First-principles data

Formula & Symmetry & System & Theory & Remark & Result & expt. \\
\hline
YHfNbO6 & P-31c & on the lattice of LaHfNbO6 & r2SCAN meta-GGA & without LO-TO splitting & top zone-centre optical mode 676 1/cm & - \\
Tl3OI & Pm-3m & - & HISS+SOC & doubtful: so small a gap may close between the k-points & calculated band gap Eg 0.1 eV & - \\
InB3N4 & Cm & +1% biaxial strain in the (001) plane, other dimensions held & DFT-LDA & - & calculated band gap Eg 0.7 eV & - \\
Ca3AlGaAs4 & C2 & - & r2SCAN meta-GGA & - & calculated band gap Eg 1.3 eV & - \\
AlB2-type NbB2 & P6/mmm & - & DFT (PBEsol) & - & ab-plane electron-phonon resistivity at room temperature 8.637 uOhm cm; ρc (phonon-limited, 300 K) 8.340 uOhm cm; λ 0.685; electronic mean free path ℓ at room temperature 7.708 nm & resistivity 12 μΩ cm (C32, hexagonal), resistivity 12 μΩ cm (298 K, probably sintered sample), electron–phonon coupling constant 0.36 (polycrystal, by McMillan's formula, McMillan formula from calorimetric Tc and Debye temperature) \\
YTi2 & R-3m & - & DFT (PBEsol) & - & single-crystal elastic constant C13 42.72 GPa; single-crystal elastic constant C33 138.0 GPa; single-crystal elastic constant C44 35.09 GPa; isotropically averaged Drude plasma energy 3.587 eV; in-plane Drude plasma frequency 3.851 eV; ⟨ρλ⟩ (orientational average) 11.27 10⁻¹⁶ Ω m² & - \\
Ba3SrCd2Sb4 & Cm & - & r2SCAN meta-GGA & - & directionally averaged hole effective mass (harmonic mean) 0.261 m0; maximum zone-centre vibrational frequency of the computational cell 139.7 1/cm; ΔE_mix vs. Cmc21 Ba2CdSb2 and Cmc21 Sr2CdSb2 -8.867 meV/atom & - \\
La2Ti2O7 (lanthanum dititanate) & C2/m & - & SCAN & - & calculated minimum direct energy gap 4.574 eV & La2Ti2O7 (monoclinic perovskite, P21): band gap 3.8 eV \\
MgSc2GeO6 & R-3 & - & AM05 & doubtful & average electron effective mass 1.14 m0 & - \\
Ta5V & Cmmm & +2.25% biaxial strain in the (010) plane & DFT (PBEsol) & - & lowest zone-centre optic mode frequency (negative when imaginary) 79.98 1/cm & - \\
SrMgSe2 & R3m & - & MS2 & - & directionally averaged hole effective mass (harmonic mean) 0.419 m0 & - \\
CdZnAl4O8 & F-43m & - & DFT (PBEsol) & - & Poisson's ratio (Voigt–Reuss–Hill average) 0.316; longitudinal sound velocity vl (polycrystalline) 7.833 km s⁻¹; polycrystalline transverse sound velocity 4.064 km s⁻¹; θD^el 628.3 K & - \\
ZnAlAsSe & R3m & - & BEEF-vdW & - & θD^el 320.0 K & - \\
La2Cu2SbP & P-6m2 & - & AM05 & - & ΔHf -0.9 eV atom⁻¹ & - \\
VPtS3Te & P3m1 & - & rVV10 & - & magnetic moment 0.2 μ_B/atom & - \\
FrMnBr3 & P63/mmc & - & MGGAC & not the ground state & calculated band gap Eg 3.0 eV & - \\
Fr6Te2SeS & P3 & - & r2SCAN meta-GGA & - & total (electronic + ionic) dielectric constant 8 & - \\
Li2BiAsO6 & C2 & - & SevenNet-0 (machine-learned potential) & - & polycrystalline shear modulus in the Voigt-Reuss-Hill approximation 29.06 GPa; polycrystalline Young's modulus (Hill) 77.16 GPa; maximum zone-centre vibrational frequency of the computational cell 615.9 1/cm; Poisson's ratio (Voigt–Reuss–Hill average) 0.328; longitudinal sound velocity vl (polycrystalline) 4.558 km s⁻¹; polycrystalline transverse sound velocity 2.308 km s⁻¹ & - \\
BaNi2Cu3 & P6/mmm & - & SG4 & - & V/N 15 Å^3/atom & - \\
TaMoAuPt & Pmmm & - & DFT (PBEsol) & - & V/N 16 Å^3/atom & - \\
Co2NiSi3 & C2/m & - & DFT-LDA & - & average DOS within approximately ±0.2 eV of the Fermi level 0.589 states/eV per atom & - \\
calcium titanate-type magnesium aluminate & - & -0.5% uniaxial strain along [001] & MACE-MPA-0 (machine-learned potential) & - & E_strained − E_unstrained 0.242 meV/atom; uniaxial stress (tension positive) -1.750 GPa & - \\
MgPd2Al & Fm-3m & - & MVS & - & average DOS within approximately ±0.2 eV of the Fermi level 0.358 states/eV per atom; average band velocity magnitude at EF 9.749 10⁵ m/s & - \\
MgSrZn2O4 & I-42m & - & PBEsol+D3(BJ) & - & calculated minimum direct energy gap 1.663 eV & - \\
zinc-blende AlAs & F-43m & +1.5% shear strain between [001] and [110] & PET-MAD-S 1.6 (machine-learned potential) & - & E_strained − E_unstrained 0.817 meV/atom; τ_shear 0.774 GPa & - \\
TiMo3S5Te3 & P3m1 & - & r²SCAN+D3(BJ) & - & V/N 21 Å^3/atom & - \\
AlBN2 & P-4m2 & at 2.5 GPa & B1WC & - & calculated band gap Eg 4.3 eV & - \\
ordered Mg0.75Zn0.25O & C2/m & - & HSEsol & - & calculated band gap Eg 5.0 eV & - \\
ordered In0.5Ga0.5S & Pmn21 & - & DFT-LDA & - & lowest zone-centre optic mode frequency (negative when imaginary) 53.58 1/cm & - \\
Mo2WSe6 & Cm & at 1 GPa & rVV10 & - & calculated band gap Eg 0.8 eV & - \\
ordered Sn0.5Si0.5O2 & I-4 & -3.6% uniaxial strain along [100] & SCAN & - & calculated minimum direct energy gap 4.106 eV & - \\
SiGe & P3m1 & - & HSE06 hybrid DFT & - & calculated band gap Eg 0.9 eV & Si0.5Ge0.5 (alloy, amorphous): optical gap 1.43 eV (film, hydrogenated a-Si,Ge:H, about 50 at.% Ge, magnetron sputtered, Tauc plot) \\